Simulation summary

1. orthorhombic AgTl2Br3Cl (space group #38): r2SCAN+rVV10 theoretical Eg 0.26 eV
2. Ba4Sb2O9 (space group P63/m): HSE theoretical Eg 4.91 eV
3. tetragonal RbAtCl4 (space group #140): HSE theoretical Eg 3.36 eV
4. rhombohedral ordered BiSb0.5As0.5 (space group #160): HSE theoretical Eg 0.00 eV
5. cubic Mn4Cu3HoO12 (space group #204): HSE (remark: 4f levels left out) theoretical Eg 0.00 eV
6. tetragonal HfSrBaS4 (space group #107): HSE theoretical Eg 1.50 eV
7. rhombohedral MnMgCs2F6 (space group #160): HSE theoretical Eg 6.07 eV
8. orthorhombic RuSr3N3 (space group #63): HSE theoretical Eg 0.88 eV
9. monoclinic WTl2Br8 (space group #12): HSE theoretical Eg 0.30 eV
10. cubic InCo3C (space group #221): HSE theoretical Eg 0.00 eV
11. monoclinic BaNa2Rb2F7 (space group #12): HSE theoretical Eg 1.39 eV
12. NaAsTeO6 (space group P-31c): r²SCAN theoretical Eg 3.58 eV
13. monoclinic RhAlCl6 (space group #5): HSE theoretical Eg 3.47 eV
14. tetragonal iron digermanide (space group #136): HSE theoretical Eg 0.22 eV [measured: FeGe2 (I4/mcm): band gap = 0 eV (metallic, no gap)]
15. Sc5PtGa4 (space group P4/mmm): r²SCAN theoretical Eg 0.00 eV
16. Cs2Al2GeSi (space group P4mm): r²SCAN theoretical Eg 0.00 eV
17. hexagonal calcium difluoride (space group #189): HSE theoretical Eg 9.37 eV [measured: CaF2 (Fm-3m): band gap = 12.5 eV]
18. orthorhombic C5H11NO2 (space group #62): HSE theoretical Eg 6.68 eV
19. tetragonal Au2NiMg (space group #119): HSE theoretical Eg 0.00 eV
20. monoclinic C9H10N2 (space group #4): r2SCAN+rVV10 theoretical Eg 4.15 eV
21. C12H24Br8Fe3N24 (space group P-3): HSE theoretical Eg 2.32 eV
22. monoclinic InZr2Sc8 (space group #12): r²SCAN theoretical Eg 0.00 eV
23. orthorhombic ZrK2TeS2 (space group #63): HSE theoretical Eg 1.68 eV
24. tetragonal Fr2NpAs2O8 (space group #141): r2SCAN+U theoretical Eg 1.97 eV